At the r²SCAN+rVV10 level, Se (P-3m1) (non-spin-polarized) shows a computed energy band gap of 0.3 eV. Experiment gives Se (P3121) a band gap of 1.85 eV.